ordered Sc0.5Al0.5N (space group R-3m, No. 166) by PBE (remark: without LO-TO splitting) => highest optical phonon frequency at Γ 668 cm^-1
bixbyite In2O3 by r2SCAN => lowest optical phonon frequency at Γ (imaginary shown as negative) 98.10 cm^-1, ⟨ε∞⟩ 4.324, orientationally averaged refractive index in the long-wavelength limit 2.079, Δn (ne − no) 0.000; vs measured: electronic permittivity = 3.95, refractive index = 1.95 (at 1250 nm)
ordered Sn0.25Ge0.25Si0.5O2 (space group P3m1, No. 156) by PBEsol => ΔEf -2.01 eV atom⁻¹
PbO2, two-dimensional structure by r2SCAN => computed energy band gap 1.67 eV
Cd3SSe2 (space group Immm, No. 71) by PBEsol => density 6.820 g/cc, average distance from each atom to its closest neighbor 2.741 Å, a-axis length 3.906 Å, b-axis lattice constant 5.566 Å, lattice constant c 11.81 Å, Cd-site bond length averaged over the 6 nearest neighbours 2.777 Å
InGa2P3 (space group P6_3mc, No. 186) by PBEsol => θD from the mean sound velocity 369.5 K
ordered In0.5Ga0.5AlO3 (space group R3, No. 146) by SevenNet-l3i5 (machine-learned potential) => compression modulus 196 GPa
rhombohedral GaLaO3 (space group R-3c), +2.4% biaxial strain in the (0001) plane by HSE06@PBE => computed energy band gap 4.40 eV; vs measured: unstrained GaLaO3 (orthorhombic perovskite, Pnma): band gap = 4.4 eV
MgBi2 (space group P6/mmm, No. 191), in the unit cell of AgBi2 by PBEsol => computed energy band gap 0.00 eV
LiMgPtSn (space group F-43m, No. 216) by MACE-MPA-0 (machine-learned potential) => compression modulus 84 GPa
Ca4PTaS8 (space group C2/m, No. 12) by PBE0 => computed energy band gap 0.73 eV
LaGdCu2O4 (space group C2/m, No. 12) by PBE => ΔEf -2.34 eV atom⁻¹
MnO2 (space group P42nm) by PBE => direction-averaged hole mass mh (harmonic mean) 2.103 m₀, maximum site-projected spin moment 2.241 μB; vs measured: MnO2 (rutile, P42/mnm): ordered moment = 2.34 μB (for Mn, neutron scattering)
BaSrAl7Ge (space group P4mm), +3% biaxial strain in the (001) plane by PBE => a-axis length 4.709 Å, lattice constant c 10.77 Å, density 3.382 g/cc, average distance from each atom to its closest neighbor 2.852 Å, shortest center-to-vertex distance in the Sr coordination polyhedron 3.534 Å, distance from strontium to the furthest atom in its first coordination sphere 3.577 Å
Mo3AgS3 (space group P6_3/m, No. 176) by PBE (remark: doubtful: it includes the strain energy of another functional's geometry) => ΔEf -0.38 eV atom⁻¹
ordered Ba0.5Sr0.5ZrO3 (space group P4/mmm, No. 123), biaxially strained by -1% in the (001) plane by PET-OMAD-S (machine-learned potential) => total energy per atom referenced to zero strain 3.282 meV/atom, average of the two in-plane principal stresses (tension taken as positive) -3.745 GPa